Computed values

Pd$_{4}$SnN$_{4}$ in P$\bar{4}$3m, #215 by PET-OMat-S (machine-learned potential) => average volume per atom 14.6 Å³ per atom
hexagonal close-packed lutetium by MACE-MPA-0 (machine-learned potential) => average volume per atom 29.1 Å³ per atom; vs lab value: volume 29.50 Å³/atom (diffraction)
CrMoN2 in P-6m2 by MACE-MPA-0 (machine-learned potential) (remark: not the ground state) => average volume per atom 9.5 Å³ per atom
TaRu$_{6}$N$_{7}$ in R$\bar{3}$, #148 by GGA-PBEsol => average volume per atom 9.9 Å³ per atom
ordered Sn$_{0.25}$Ge$_{0.625}$Si$_{0.125}$ in I$\bar{4}$2m, #121, (001) plane strained biaxially by +1% by LDA => average volume per atom 24.4 Å³ per atom
VWS2Se2 in P-6m2 by PBE+D3(BJ) => average volume per atom 18.3 Å³ per atom
ordered Hf$_{0.25}$Ti$_{0.75}$O$_{2}$ in Cm, #8, (001) plane strained biaxially by +1.2% by GGA-PBEsol => average volume per atom 12.6 Å³ per atom
TaSiCSn in Pmm2, #25 by GGA-PBE => average volume per atom 17.1 Å³ per atom
GaAl3O6 in Cm by r²SCAN => average volume per atom 9.6 Å³ per atom
Cd$_{3}$HgSTe$_{3}$ in Pm, #6, (100) plane strained biaxially by -0.5% by RPBE => average volume per atom 34.2 Å³ per atom
In4P3Sb in Amm2, +1.2% uniaxial strain along [010] by SevenNet-0 (machine-learned potential) => average volume per atom 29.0 Å³ per atom
Ba$_{2}$ZrTiO$_{6}$ in P4/mmm, #123, at a pressure of 12 GPa by r2SCAN+SOC => average volume per atom 13.0 Å³ per atom
Zn$_{2}$NCl in R3m, #160, (0001) plane strained biaxially by -2% by PBE+D3(BJ) => average volume per atom 16.0 Å³ per atom
K4NaCl5 in I4/m, at 4 GPa by GGA-PBE => average volume per atom 26.0 Å³ per atom
Ga2AlSb3 in P63mc by MACE-MPA-0 (machine-learned potential) => average volume per atom 29.8 Å³ per atom
ordered MoS$_{1.5}$Se$_{0.5}$ in Pmn2$_{1}$, #31, (010) plane strained biaxially by +1.5% by GFN1-xTB (tight binding) (remark: doubtful: it relaxed to a cell whose proportions differ from the given one's by over 8%) => average volume per atom 19.0 Å³ per atom